With PBE+D3(BJ), we obtain for AlScCl<sub>6</sub> (space group R3) a ΔH<sub>f</sub> of -1.96 eV atom⁻¹. Calculations on Y<sub>4</sub>AlN<sub>5</sub> (space group R-3m) with PET-MAD-S 1.6 (machine-learned potential) yield a polycrystalline shear modulus in the Voigt-Reuss-Hill approximation of 90.53 GPa, a polycrystalline Young's modulus (Hill) of 229.1 GPa, an elastic constant C<sub>11</sub> of 278.6 GPa, an elastic constant C<sub>12</sub> of 126.4 GPa, an elastic constant C<sub>13</sub> of 77.73 GPa and an elastic constant C<sub>33</sub> of 343.7 GPa. With LDA, we obtain for Sr<sub>2</sub>TiN<sub>2</sub>F<sub>2</sub> (space group I4/mmm) (at 10 GPa) (remark: doubtful: the gap is so narrow that the bands may be inverted) an average electron effective mass of 0.09 m_0. Calculations on TiMoN<sub>2</sub> (space group P-6) with PET-OMat-S (machine-learned potential) yield an average volume per atom of 10.5 A^3/atom. With PBE, we obtain for PdSb<sub>4</sub> (space group Ccce) a DOS near E<sub>F</sub> (about ±0.2 eV) of 0.621 states/eV per atom. Calculations on HfRh<sub>3</sub> (space group Pm-3m) (at 12 GPa) with PET-MAD-S 1.6 (machine-learned potential) yield an average volume per atom of 14.3 A^3/atom. Experimentally, HfRh3 (Pm-3m) at ambient pressure has a volume of 14.96 Å³/atom (diffraction). With PBE+U, we obtain for LiScMn<sub>2</sub>O<sub>4</sub> (space group P4/nmm) a ΔH<sub>f</sub> of -2.31 eV atom⁻¹. With r²SCAN, we obtain for EuCdTi<sub>2</sub>O<sub>6</sub> (space group Fm-3m) (at 12 GPa) a DOS at E<sub>F</sub> of 0.404 states/eV per atom, a spin polarization near E<sub>F</sub> of 88.03 % and a largest local spin magnetic moment μ<sub>spin</sub> of 6.375 μ_B. Calculations on Zn<sub>2</sub>HfSnO<sub>6</sub> (space group R3) (at 4 GPa) with PBEsol yield a volumetric change of -2.060 %. Calculations on TiSnPt<sub>2</sub>S<sub>8</sub> (space group C2/m) (+2.4% isotropic strain within the (001) plane) with PBE yield a unit cell dimension a of 12.15 Å, a lattice parameter b of 7.384 Å, a length of lattice vector c of 7.236 Å, a volumetric mass density of 5.028 g/cm3, a mean nearest-neighbour distance of 2.438 Å and a shortest Pt–X distance (X in the first shell) of 2.410 Å. Calculations on cubic zinc selenide (+1% isotropic strain within the (111) plane) with WC (remark: doubtful) yield a mean in-plane stress (negative in compression) of 1.210 GPa. Calculations on RuCuAl<sub>4</sub> (space group P4/mmm) (+2% isotropic strain within the (001) plane) with PBEsol yield an average volume per atom of 16.9 A^3/atom.